{"formula": "ScNbGa2", "case": "(110)-oriented film, ~8 Å thick, outermost Nb replaced by Ti", "xc": "PBEsol", "avg. NN distance rNN [angstrom]": 2.794, "geometric thickness (center to center of the outermost atoms) [angstrom]": 6.543, "distance from a substituent to the closest unsubstituted atom of the slab [angstrom]": 2.702}
{"formula": "rhombohedral WTiC2 (10-10) surface", "sg": "#166", "case": "5.3-Å-thick slab", "xc": "PBEsol", "remark": "doubtful: it includes the strain energy of another functional's geometry", "specific surface energy [J/m^2]": 3.62}
{"formula": "orthorhombic SnSiO4", "sg": "#65", "case": "neutral silicon vacancy (VSi), in-plane biaxial strain of +2%, (001)-oriented ({001} in the tetragonal setting), supercell size 24 atoms, elemental reference states", "xc": "LDA", "remark": "doubtful: it includes the strain energy of another functional's geometry", "formation energy E_f [eV]": 13.82}
{"formula": "Zn2SnGeO6", "sg": "R3", "xc": "PBE", "cell volume per atom [Å³/atom]": 11.1}
{"formula": "tetragonal SiHfO4 (100) surface", "sg": "#125", "case": "10.1-Å-thick slab", "xc": "PBEsol", "EA [eV]": 3.60}
{"formula": "tetragonal In2AlAs3 (100) surface", "sg": "#119", "case": "8.5-Å-thick slab", "xc": "HSE06@PBE", "calculated E_gap [eV]": 1.57}
{"formula": "cubic AlN", "sg": "#216", "measured": "AlN (P63mc): longitudinal speed of sound 10.92 km/s (single crystal, average of measured single-crystal elastic constants), transverse speed of sound 6.27 km/s (ceramic, density 3.23 g/cm3); AlN (wurtzite, P63mc): Debye temperature 950 K (0 K, calorimetric)", "xc": "PET-OMat-S (machine-learned potential)", "longitudinal sound speed in the polycrystalline material [km/s]": 10.58, "transverse sound velocity vt of the polycrystalline aggregate [km/s]": 6.268, "θD from elastic constants [K]": 939.0}
{"formula": "GaAlN2", "sg": "Pmn21", "case": "(100) surface, 6.3 Å film", "xc": "PET-OMat-S (machine-learned potential)", "specific surface energy [J/m^2]": 1.94}
{"formula": "Sc2InAl3N6", "sg": "P31m", "case": "(10-10) surface, 14.8 Å film", "xc": "LDA", "ionization potential (IP) [eV]": 4.50}
{"formula": "monoclinic SnPtS4", "sg": "#12", "case": "two-dimensional structure, 1-layer-thick film", "xc": "vdW-DF", "hole effective mass mh* harmonically averaged over directions [m_e]": 0.552}
{"formula": "rock-salt ZrN", "sg": "Fm-3m", "case": "(001) surface, 11.4 Å film", "measured": "ZrN (Fm-3m): work function 3.9 eV", "xc": "r2SCAN+rVV10", "work function [eV]": 2.28}
{"formula": "monoclinic ScInN2", "sg": "#12", "xc": "PBEsol", "cell volume per atom [Å³/atom]": 11.9}
{"formula": "ZrHf2TiN4", "sg": "Cm", "xc": "PBEsol", "crystallographic density Dx [g/cm3]": 10.42, "avg. NN distance rNN [angstrom]": 2.197, "cell length a [angstrom]": 10.41, "unit cell dimension b [angstrom]": 3.144, "lattice constant c [angstrom]": 5.460, "conventional unit cell angle β [degrees]": 100.0}
{"formula": "trigonal GeSi2C2Sn", "sg": "#156", "xc": "r2SCAN+D3(BJ)-ATM", "cell volume per atom [Å³/atom]": 15.4}
{"formula": "trigonal TaWMo5P7", "sg": "#156", "case": "neutral tantalum antisite on the phosphorus site (TaP) (site 3 of 7), 42-site supercell", "xc": "PBE", "average outward displacement of the defect's nearest neighbors [angstrom]": 0.197, "maximum host-atom displacement Δr_max [angstrom]": 0.381}
{"formula": "α-WO3", "sg": "#130", "case": "nitrogen substitutional on oxygen (NO) (next to 1 W), dopant: N, 8.33%", "xc": "r2SCAN", "cell length a [angstrom]": 5.269, "relative variation of the volume per atom [%]": 1.104}